DFT results

ordered InSe0.5S0.5 (P6_3mc), sheet, 4 layers thick by HSE06+D3 → computed energy band gap 1.75 eV
Mg2LaPt (Cmcm), (010) face, slab thickness = 15.5 Å by mBEEF → computed energy band gap 0.00 eV
TaW5Mo4 (P4/mmm) by r2SCAN+rVV10+SOC → computed energy band gap 0.00 eV
Cs2SnCl2I2 (I4/mmm), (100) face, slab thickness = 8.3 Å by r2SCAN → computed energy band gap 2.25 eV [measured: bulk Cs2SnCl2I2 (I4/mmm): optical gap 2.62 eV]
LaRu2Ge2 (I4/mmm), (100) surface, 6.4 Å film by PBEsol → computed energy band gap 0.00 eV
Mo4Co3 (P6/mmm) by HISS → computed energy band gap 0.00 eV
TaNbVO6 (Cm) by PBEsol+DMFT → computed energy band gap 2.37 eV
MgV2Rh3 (P4/mmm), (101) surface, 10.9 Å film by HSE12 → computed energy band gap 0.00 eV
PtPdS4 (C2/m) by HSE06+D3(BJ) → computed energy band gap 0.00 eV
TaW2Mo8 (C2/m), (110) surface, 8.3 Å film by r2SCAN → computed energy band gap 0.00 eV
TiIrAu (C2/m), (100) face, slab thickness = 13.1 Å by HSE06 → computed energy band gap 0.00 eV
K2MnI5Cl (I4mm) by PBEsol → computed energy band gap 0.00 eV